{"formula": "Li4CdP2", "sg": "R3m, rhombohedral", "xc": "hybrid DFT (HSE06)", "calculated band gap [eV]": 1.82}
{"formula": "Ti2O3(CNO)2", "sg": "Cm, monoclinic", "xc": "r²SCAN, of the electrons alone, at long wavelengths", "birefringence": 0.380, "refractive index n": 2.175}
{"formula": "LiY2Si2", "sg": "P4/mbm, tetragonal", "case": "compare: mixture", "xc": "BEEF-vdW", "E_f (BEEF-vdW) [eV per atom]": -0.646, "formation energy uncertainty from the BEEF-vdW ensemble [eV per atom]": 0.096, "spread in the energy relative to the mixture of competing phases [meV atom⁻¹]": 10, "proportion of ensemble members predicting it to be more stable than the competing-phase mixture [%]": 0.0}
{"formula": "NbNi5Ga4", "sg": "P-3m1, trigonal", "xc": "PBEsol, Reuss's bound at 300 K", "PBEsol Reuss bulk modulus KR at room temperature [GPa]": 173.9}
{"formula": "AgPb2Hg2O6", "sg": "C2/m, monoclinic", "xc": "DFT (r2SCAN)", "total magnetic moment per atom [μB/atom]": 0.00}
{"formula": "calcite-type MgCO3", "experimental value": "volume 9.32 Å³/atom (diffraction)", "xc": "hybrid DFT (HSE06)", "volume [Å^3/atom]": 9.3}
{"formula": "TlPb2BiTe4", "sg": "C2/m", "xc": "r²SCAN, of the electrons alone, at long wavelengths", "birefringence": 0.302, "refractive index n": 4.859}
{"formula": "Zr6ReBi2", "sg": "P-62m, hexagonal", "xc": "DFT-PBEsol", "volume [Å^3/atom]": 22.1}